{"compound": "+0.15%-strained SiC with nitrogen doping of 3×10¹³ cm⁻³", "method": "VASP (PBEsol)", "remark": "the next with an even envelope", "energy gap to the next level [meV]": 22.3}
{"compound": "rhombohedral LaGaO3", "space_group": "R-3c", "system": "no spin", "method": "r2SCAN", "D_calc [g/cm3]": 7.23, "cohesive energy Ec [eV atom⁻¹]": 6.02, "lab value": "LaGaO3 (perovskite, Pnma): density = 7.208 g/cm³ (from unit-cell volume)"}
{"compound": "GaP containing 1×10¹⁴ Mg atoms/cm³ and strained by +0.6%", "method": "VASP (PBEsol)", "remark": "the next with an even envelope", "energy gap to the next level [meV]": 31.2}
{"compound": "threefold vacancy beside Ti and Sc in HfO2 at Δμ(O) = −2.6 eV", "method": "HSE06", "remark": "Fermi level 2 eV below the conduction edge", "defect formation energy [eV]": 2.00}
{"compound": "(001)-oriented tetragonal potassium azide surface", "space_group": "#140", "method": "r²SCAN+rVV10", "surface energy [J m⁻²]": 0.40}
{"compound": "LiPO3", "space_group": "P31", "method": "r²SCAN+rVV10", "V/N [Å³ per atom]": 12.5, "lab value": "LiPO3 (P21/c): volume = 11.91 Å³/atom (diffraction)"}
{"compound": "Ba2PdAu", "space_group": "P21/m", "method": "r2SCAN", "D_calc [g/cm3]": 7.45, "signed distance to the hull of all other phases (positive above) [meV per atom]": 20, "cohesive energy Ec [eV atom⁻¹]": 3.57, "total DOS at the Fermi energy [per eV per atom]": 0.60}
{"compound": "(150)-oriented orthorhombic InSr₂N surface", "space_group": "#63", "method": "r²SCAN+rVV10", "E_vac − EF [eV]": 2.80}
{"compound": "Ba2Bi", "space_group": "I4/mmm", "method": "r²SCAN+rVV10", "V/N [Å³ per atom]": 44.3}
{"compound": "orthorhombic LuSeCl", "space_group": "#59", "method": "HSE06", "computed minimum direct energy gap [eV]": 3.14}
{"compound": "PbThBr6", "space_group": "P-6", "system": "Se on Br's site", "method": "r²SCAN+rVV10, against HSE06's band edges", "donor level below the CBM [eV]": 2.58, "EA − EV [eV]": 1.31, "depth ΔE of the deepest defect level from the closer of Ec and Ev [eV]": 1.31}
{"compound": "trigonal IrRu₂P₂", "space_group": "#164", "method": "r2SCAN", "V/N [Å³ per atom]": 13.8}
{"compound": "hexagonal InPdHo", "space_group": "#189", "method": "r2SCAN", "heat of formation [eV atom⁻¹]": -0.91}
{"compound": "rhombohedral Pb₅Rh₃Rb₂", "space_group": "#166", "method": "PBE", "V/N [Å³ per atom]": 30.6}
{"compound": "triclinic CaPF₆Cl", "space_group": "#2", "method": "PBEsol, at the excited state's structure", "depth of the Ce³⁺ 5d level below the conduction band minimum [eV]": 1.82}
{"compound": "cubic SnHf₃B", "space_group": "#221", "method": "r²SCAN+rVV10", "V/N [Å³ per atom]": 18.9}
{"compound": "ScTiRu2", "space_group": "Fm-3m", "system": "(110) surface", "method": "r²SCAN+rVV10", "surface energy [J m⁻²]": 2.64}
{"compound": "(001)-oriented monoclinic AcBO₃ surface", "space_group": "#11", "method": "r²SCAN+rVV10", "surface energy [J m⁻²]": 0.84}
{"compound": "triclinic Li₅O₃H", "space_group": "#2", "method": "r2SCAN", "net magnetic moment μ [μB/atom]": 0.00}
{"compound": "(101)-oriented tetragonal pentamolybdenum trisilicide surface", "method": "r²SCAN+rVV10", "surface energy [J m⁻²]": 2.75}
{"compound": "triclinic RbYSeO₃Cl₂", "space_group": "#2", "method": "r2SCAN", "separation between the STH level and the top of the valence band [eV]": 3.25, "energy gain upon hole self-trapping [eV]": 1.28}
{"compound": "Si grown at 1100 °C and doped with B to 10^18.5 cm⁻³", "method": "VASP (PBEsol)", "log₁₀(p/cm⁻³)": 18.50, "EA − EV [eV]": 0.0263, "log₁₀(compensating charge density/cm⁻³)": 12.3, "thermodynamic supersaturation [eV]": -0.470}
{"compound": "orthorhombic CsNO₂ (cesium nitrite)", "space_group": "#63", "method": "r2SCAN", "heat of formation [eV atom⁻¹]": -0.98, "lab value": "CsNO2 (Pm-3m): formation enthalpy = -0.921 eV/atom (298 K)"}
{"compound": "tetragonal Ni₄DyP₂", "space_group": "#136", "method": "r2SCAN", "V/N [Å³ per atom]": 12.7}